GGA-PBEsol gives LiPb (Pmmn, No. 59) a mass density of 7.712 g cm⁻³ and an avg. NN distance r$_{NN}$ of 3.024 Å. r²SCAN predicts that CdHgZnTe$_3$ (P3m1, No. 156) has a mass density of 6.372 g cm⁻³, an avg. NN distance r$_{NN}$ of 2.746 Å, a length of lattice vector a of 4.530 Å, a unit-cell parameter c of 22.33 Å and an avg. NN distance at the Te site (4 neighbors) of 2.782 Å. GGA-PBEsol gives KLaO$_2$ (R$\bar{3}$m, No. 166) a mass density of 4.788 g cm⁻³, an avg. NN distance r$_{NN}$ of 2.543 Å, a length of lattice vector a of 3.690 Å, a unit-cell parameter c of 18.53 Å and an avg. NN distance at the La site (6 neighbors) of 2.438 Å. As measured, it has a density of 4.72 g/cm³ (α-NaFeO2 type, X-ray density) and a = 3.7, c = 18.71 Å (diffraction). GGA-PBE gives PbCdSe$_2$ (Pmn2$_1$, No. 31) a mass density of 6.774 g cm⁻³, an avg. NN distance r$_{NN}$ of 2.765 Å, a length of lattice vector a of 4.416 Å, a b of 11.40 Å, a unit-cell parameter c of 4.651 Å and a mean distance between the Se site and its first-shell neighbors of 2.992 Å. GGA-PBEsol gives HfGe$_2$TiO$_8$ (Pmm2, No. 25) a mass density of 6.207 g cm⁻³, an avg. NN distance r$_{NN}$ of 1.878 Å, a length of lattice vector a of 3.042 Å, a b of 3.670 Å, a unit-cell parameter c of 11.97 Å and an avg. NN distance at the Ge site (4 neighbors) of 1.876 Å. GGA-PBEsol gives ScAu$_2$ (I4/mmm, No. 139) a mass density of 13.63 g cm⁻³, an avg. NN distance r$_{NN}$ of 2.850 Å, a length of lattice vector a of 3.508 Å, a unit-cell parameter c of 8.691 Å and an avg. NN distance at the Au site (14 neighbors) of 3.060 Å. As measured, it has a = 3.508, c = 8.725 Å (MoSi2 type). GGA-PBE gives YAl$_5$N$_6$ (C2/m, No. 12) a mass density of 4.427 g cm⁻³, an avg. NN distance r$_{NN}$ of 2.008 Å, a length of lattice vector a of 13.07 Å, a b of 3.008 Å, a unit-cell parameter c of 6.042 Å and a lattice angle β of the conventional cell of 103.5 deg. GGA-PBEsol predicts that Mn2 Sb2 Y1 (P-3m1) has a mass density of 6.439 g cm⁻³, an avg. NN distance r$_{NN}$ of 2.687 Å, a length of lattice vector a of 4.353 Å, a unit-cell parameter c of 6.950 Å and an avg. NN distance at the Y site (6 neighbors) of 3.073 Å.